DFT results

1. hexagonal Sc3RuCoGa4 (P-6): GGA-PBEsol cell volume per atom 16.0 A^3/atom
2. cubic Nb2VMo (Fm-3m), neutral Mo on the vanadium site, 32 atoms per supercell: GGA-PBEsol density of states within about 0.4 eV of the Fermi energy 1.154 states/eV per atom
3. monoclinic Sn4S6SeTe (Cm), neutral Se on the S site (site 1 of 4), supercell size: 24 atoms, reference: pure elements: r²SCAN defect formation energy 0.10 eV
4. monoclinic Sn5Ge6C (Cm): BEEF-vdW density of states within about 0.4 eV of the Fermi energy 0.136 states/eV per atom
5. orthorhombic La2AgZn4Ge3 (C222), Al substituting for Ge (4-fold site), substitution level 1/9: r2SCAN+SOC ΔE_sub -0.06 eV
6. tetragonal YRh4CuGa2 (P4/mmm), neutral Y vacancy, 32 atoms per supercell: GGA-PBEsol density of states within about 0.4 eV of the Fermi energy 0.682 states/eV per atom
7. (100) tetragonal Ti2Pd2In surface (P4/mbm), film 7.4 angstroms in thickness: r²SCAN density of states within about 0.2 eV of the Fermi energy 1.033 states/eV per atom
8. (110) tetragonal HfZrBi surface (I4mm), film 5.3 angstroms in thickness: r²SCAN surface energy 0.98 J m-2
9. tetragonal Zr8CN7 (P4/mmm), neutral Zr vacancy (site 2 of 4), supercell size: 32 atoms, reference: pure elements: SevenNet-0 (machine-learned potential) defect formation energy 3.94 eV
10. tetragonal SrAu2Ag2 (I4/mmm), Pb substituting for Ag, substitution level 1/10: r²SCAN unit cell dimension a 4.205 angstrom, length of lattice vector c 13.05 angstrom, avg. dopant–NN distance (8 neighbors) 2.980 angstrom, relative change in volume per atom 1.867 %
11. Zr3AlC2 MAX phase (P6_3/mmc), Pd substituting for Al, substitution level 1/6: HSE ΔE_sub 0.08 eV
12. Si8C7Ge (Pmm2), neutral Si vacancy (site 3 of 6), 64-atom cell, from the pure elements: rVV10 (remark: doubtful: it includes the strain energy of another functional's geometry) defect formation energy 4.95 eV
13. YbVO3 (Pnma), (001) surface, 7.8 Å film: PET-OMat-S (machine-learned potential) surface energy 1.52 J m-2
14. LiNbO3-type ZnPbO3, neutral Zn vacancy, 40 atoms per supercell: MS0 total spin moment per cell 2 μB, maximum local spin moment 0.187 μB
15. (010) monoclinic La2Ni2Ga surface (C2/c), film 5.5 angstroms in thickness: HSE density of states within about 0.2 eV of the Fermi energy 0.539 states/eV per atom
16. (101) tetragonal VMo2B2 surface (P4/mbm), film 6.9 angstroms in thickness: HSE density of states within about 0.2 eV of the Fermi energy 0.359 states/eV per atom
17. tetragonal Zr3Co2Au (P4/mmm), neutral Zr vacancy (13-fold site), supercell size: 24 atoms, reference: pure elements: r²SCAN (remark: doubtful: it includes the strain energy of another functional's geometry) defect formation energy 2.15 eV
18. rhombohedral Ga2NP (R3m), Si substituting for Ga (next to 4 N), substitution level 1/16: HSE (remark: doubtful: it includes the strain energy of another functional's geometry) ΔE_sub 0.21 eV
19. Hf3Cu (P4/mmm), (110) surface, 4.4 Å film: r²SCAN nearest-neighbor distance averaged over all atoms 2.656 angstrom, film thickness measured between the outermost atomic centers 2.098 angstrom, separation of the closest pair of atoms 2.572 angstrom
20. hexagonal scandium monoantimonide (P6_3/mmc): r2SCAN+SOC (remark: doubtful: it includes the strain energy of another functional's geometry) enthalpy of formation -1.14 eV atom⁻¹ [experiment: ScSb (Fm-3m): formation enthalpy -1.161 eV/atom (298 K, direct synthesis calorimetry)]
21. (100) tetragonal aluminium antimonide surface (P4_2/mnm), film 11.2 angstroms in thickness: r²SCAN E_vac − E_CBM 4.66 eV [experiment: AlSb (cubic, F-43m): electron affinity 3.6 eV]
22. orthorhombic HgZn3Te4 (Pmn2_1): HSE theoretical largest eigenvalue gap in the neighborhood of the Fermi level 1.536 eV, theoretical E_gap (HOMO-LUMO) 1.536 eV
23. tetragonal MgCd2HgS4 (I-42m), Ag substituting for Mg, substitution level 1/4: r2SCAN+D3(BJ)-ATM ΔE_sub 3.94 eV
24. Ag7Sn (Fm-3m), neutral Sn vacancy, 32-atom cell: DFT-LDA density of states within about 0.4 eV of the Fermi energy 0.295 states/eV per atom
25. orthorhombic In3GaN2As2 (Amm2), neutral In vacancy (site 1 of 2), 32 atoms per supercell: r²SCAN (remark: doubtful: the result may have an error that comes from the set-up or the analysis) mean outward displacement of first-shell atoms from the defect site 0.182 angstrom
26. orthorhombic Na4C4PN3 (Fmm2): r²SCAN conduction-band effective mass 1.58 m_e
27. (010) double perovskite MgLa2IrO6 surface, film 8.4 angstroms in thickness: r²SCAN net magnetic moment μ 0.10 Bohr magnetons per atom
28. CsVSe2 (C2/c): HSEsol maximum local spin moment 1.917 μB
29. (10-10) hexagonal Ca2Pd surface (P-62m), film 6.8 angstroms in thickness: r²SCAN nearest-neighbor distance averaged over all atoms 2.847 angstrom, film thickness measured between the outermost atomic centers 5.745 angstrom, separation of the closest pair of atoms 2.788 angstrom
30. tetragonal Cu9Zn2Ge (P4/mmm), neutral Ge on the Cu site (site 3 of 4), 48 atoms per supercell: HSE density of states within about 0.4 eV of the Fermi energy 0.215 states/eV per atom
31. (11-20) rhombohedral Cd5S4Se surface (R-3m), film 3.8 angstroms in thickness: r²SCAN ionization energy 5.56 eV
32. monoclinic CaTiGeO5 (C2/c), vanadium substituting for Ti, substitution level 1/4: HSE (remark: doubtful: it includes the strain energy of another functional's geometry) ΔE_sub 1.76 eV